Computed values

Crystal, Space group, Case, lab value, Theory, Remark, Result
ordered Ta0.5Nb0.5Co2, P-3m1, +2% biaxial strain parallel to (0001), -, GGA-PBE, -, magnetic moment 0.4 Bohr magnetons per atom
NaMgAs, P4/nmm, +1.2% biaxial strain parallel to (001), unstrained NaMgAs (P4/nmm): volume = 23.18 Å³/atom (diffraction), PBE+D3(BJ), -, volume 23 Å3/atom
Zr3N, P6322, -, -, GGA-PBE, -, volume 18 Å3/atom
TaTiN2, Imm2, "Imm2 configuration, 75% heteroatomic pairs", -, GGA-PBE, -, theoretical energy band gap 0.0 eV
HfMoPb2S4, P-6m2, +4.5% [1-100] uniaxial strain, -, optB88-vdW, -, volume 24 Å3/atom
CaMgS2, R-3m, with the lattice vectors of SrMgS2, -, GGA-PBEsol, -, elastic modulus C33 98.39 GPa; elastic modulus C44 31.06 GPa; Poisson's ratio (Voigt–Reuss–Hill average) 0.215; isotropic aggregate V_P 6.027 km/s; S-wave velocity of the polycrystalline material 3.631 km/s; θ_D from elastic constants 428.3 K
CdSn3Cu2O6, P4mm, "-2.25% (001) biaxial strain, out-of-plane dimension fixed", -, PBE+D3(BJ), -, magnetic moment 0.0 Bohr magnetons per atom
InAuO, P4/mmm, -, -, PBE+D4, -, theoretical energy band gap 0.0 eV
ZrSnS4, Cmmm, on the lattice of VSnS4, -, GGA-PBEsol, -, density of electronic states g(E) within roughly 0.2 eV on either side of the Fermi level 0.110 states/eV per atom
Cu6PtNi, P4/mmm, -, -, GGA-PBEsol, -, volume 12 Å3/atom
MoVS3Se, P3m1, "-3.6% (0001) biaxial strain, out-of-plane dimension fixed", -, DFT-LDA, -, density of electronic states g(E) within roughly 0.2 eV on either side of the Fermi level 0.507 states/eV per atom; maximum spin magnetic moment on a single atom 0.000 Bohr magnetons
PdPtSbBi, P3m1, -, -, GGA-PBE, -, a 4.273 Å; c 5.664 Å; mass density 11.72 g/cm^3; mean distance to the closest neighbouring atom 2.793 Å
Hf2V3N5, R-3m, -0.8% biaxial strain parallel to (0001), -, SevenNet-l3i5 (machine-learned potential), -, volume 10 Å3/atom
LiAlPBr, R3m, -, -, DFT-LDA, -, a 4.107 Å; c 18.55 Å; mass density 2.663 g/cm^3; mean distance to the closest neighbouring atom 2.330 Å
Cr2Se3, R-3, +0.75% uniaxial strain along [0001], -, DFT-LDA, -, magnetic moment 0.0 Bohr magnetons per atom
VNbO4, I-4m2, -, -, GGA-PBE, -, density of electronic states g(E) within roughly 0.2 eV on either side of the Fermi level 0.560 states/eV per atom; spin polarisation near the Fermi level 89.62 %; maximum spin magnetic moment on a single atom 1.359 Bohr magnetons
Sr2LaNbO6, P4/mmm, -, -, MACE-MPA-0 (machine-learned potential), -, ΔE_f -2.8 eV atom⁻¹
ordered Sn0.5Ge0.5Bi2Te4, C2/m, -, -, DFT-LDA, -, volume 32 Å3/atom
NiWO4, P2/c, magnetic moments reversed on every other (001) plane, "NiWO4 (P2/c): optical gap = 3.0 eV (from a Tauc plot that assumes an indirect gap, at room temperature, by optical absorption, on a platelet of compacted powder)", r²SCAN, -, theoretical energy band gap 2.1 eV
CuNi2O4, Fd-3m, -, -, MACE-MPA-0 (machine-learned potential), -, volume 10 Å3/atom
In8Te3Se3S2, P3m1, +2.4% shear strain between [11-20] and [0001], -, PBE+D3(BJ), doubtful: the gap is so narrow that the bands may be crossed or inverted, theoretical energy band gap 0.1 eV
SrAuAs, P63/mmc, +3% biaxial strain parallel to (10-10), -, vdW-DF-C09, -, volume 25 Å3/atom
Cd3SeTe2, P3m1, -, -, GGA-PBE, -, a 4.583 Å; c 11.22 Å; mass density 5.464 g/cm^3; mean distance to the closest neighbouring atom 2.772 Å
antifluorite Na2Se, Fm-3m, -1% uniaxial strain along [001], unstrained Na2Se (Fm-3m): volume = 26.31 Å³/atom (diffraction), MS2, -, volume 26 Å3/atom